First-principles data

## BaPtSi3 in I4mm, (100) face, 6.6 Å thick film
PBEsol results
surface energy: 1.00 J/m2

## nickel oxide (NiO) in Fm-3m, Li-for-Ni substitution (Li_Ni), 12.5% Li doping
r2SCAN results
remark: not the ground state
density of states within about 0.4 eV of the Fermi level: 0.234 states/eV per atom
spin polarisation near the Fermi level: 83.55 %
net spin moment of the cell: 13 μB

## Al3P2As in Imm2, (100) face, 3.9 Å thick film
revPBE+D3(BJ) results
ionization energy: 5.66 eV

## O2-LiCoO2 in P63mc, (11-20) surface, 5.6 Å film
PBE+U results
electron affinity: 4.30 eV

## Li3Cl2Br in P3m1
PET-OMat-S (machine-learned potential) results
bulk modulus: 22 GPa

## β-silicon nitride, (0001) face, 4.4 Å thick film
PBEsol results
electron affinity: 4.62 eV
expt.: Si3N4 (amorphous): electron affinity = 2.1 eV

## Li4Zn4As3P in P-43m
LDA results
volume: 16.0 Å³/atom

## WGeSi in Amm2, Sn-for-Ge substitution (Sn_Ge) (next to 1 Ge, 4 Si and 5 W), 12.5% Sn doping
PBEsol results
density of states within about 0.4 eV of the Fermi level: 0.216 states/eV per atom

## Hf3S2Se2Te2 in C2/m, ultrathin sheet, 1 ML
LDA results
remark: doubtful: the average over energy may be far from the value at the Fermi level itself, and can even change the other way
density of states within about 0.2 eV of the Fermi level: 0.115 states/eV per atom

## lautite (CuAsS), (100) face, 16.9 Å thick film
r2SCAN results
electron affinity: 4.21 eV

## SnSiO4 in Cmmm, neutral Sn-on-Si antisite, under +1.5% of biaxial strain in the (010) plane ({110} on the underlying tetragonal axes), 24-atom cell, from the pure elements
PBE results
remark: doubtful: it includes the strain energy of another functional's geometry
defect formation energy: 2.69 eV

## YV6Sn6 in P6/mmm
r2SCAN results
energy of formation: -0.26 eV/atom

## Ga2AlAs2P in I-4m2, neutral As-on-Al antisite, 30-atom cell, from the pure elements
MACE-MPA-0 (machine-learned potential) results
defect formation energy: 1.86 eV

## niobium diarsenide (NbAs2) in C2/m, (100) face, 8.1 Å thick film
PBEsol results
work function: 4.62 eV

## AlB3P4 in C2/m
LDA results
density of states within about 0.4 eV of the Fermi level: 0.095 states/eV per atom

## CoNi2Si6 in Immm, As-for-Si substitution (As_Si) (next to 2 Co and 2 Ni), 1 out of 24
PBEsol results
density of states within about 0.4 eV of the Fermi level: 0.200 states/eV per atom

## TaNbCN in I-4m2
PET-OMAD-S (machine-learned potential) results
highest zone-centre vibration of the computed cell: 616.0 cm⁻¹

## beta-GaS in P63/mmc, sheet, 4 layers
PBE+D3(BJ) results
calculated smallest direct gap: 1.847 eV
expt.: bulk GaS (P63/mmc): smallest direct gap = 2.92 eV (modulated reflectance at room temperature)

## Ga2NAs in R3m, (11-20) face, 7.1 Å thick film
PBEsol results
electron affinity: 4.41 eV

## zinc-blende aluminum nitride, Zn-for-Al substitution (Zn_Al), 12.5% Zn doping
PBEsol results
remark: doubtful: the moment doesn't fit the electron count, so bands are partly filled on this k-mesh
net spin moment of the cell: 0.528 μB
largest spin moment on one atom: 0.060 μB

## YNbV5Sn6 in Cmm2
SCAN results
density of states within about 0.4 eV of the Fermi level: 0.542 states/eV per atom

## ordered AlAs0.5Sb0.5 in P1, Se-for-As substitution (Se_As) (site 3 of 3), 1 out of 6
PBE+D3 results
remark: doubtful: it includes the strain energy of another functional's geometry
substitution energy: 0.25 eV

## aluminum niobate (AlNbO4) in I-4m2, neutral Al-on-Nb antisite defect (Al_Nb), 30-atom simulation cell, with respect to the elemental phases
r2SCAN results
defect formation energy: 3.43 eV

## FeCo2 in P-3m1, (0001) face, 6.2 Å thick film
LDA results
work function: 5.26 eV

## rutile GeO2 in P42/mnm
PBEsol results
volume: 9.5 Å³/atom
expt.: volume = 9.21 Å³/atom (diffraction)

## ThCr2Si2-type BaZn2P2
PBEsol results
density of states within about 0.4 eV of the Fermi level: 0.069 states/eV per atom

## ZrTiS2Se2 in P-3m1, neutral S vacancy, 24-atom cell
PBE+D3(BJ) results
remark: doubtful
density of states within about 0.4 eV of the Fermi level: 0.464 states/eV per atom

## WCrN2 in I4mm, (110) face, 3.9 Å thick film
LDA results
remark: doubtful: it includes the strain energy of another functional's geometry
surface energy: 1.86 J/m2

## Ag2NiSn in P4/nmm
r2SCAN results
density of states within about 0.2 eV of the Fermi level: 0.411 states/eV per atom

## Ge3SSeTe in Cm
PBE results
lattice constant a: 7.409 Å
lattice constant b: 4.015 Å
lattice constant c: 9.789 Å

## nickel monosilicide (NiSi), (010) slab, ca. 8 Å thick
PBEsol results
work function: 4.93 eV

## PtNiGeSi in P21/m, (010) surface, 5.4 Å film
PBE results
mean distance to the nearest neighbour: 2.325 Å
distance between the film's outermost nuclei: 3.706 Å
shortest distance between two atoms: 2.235 Å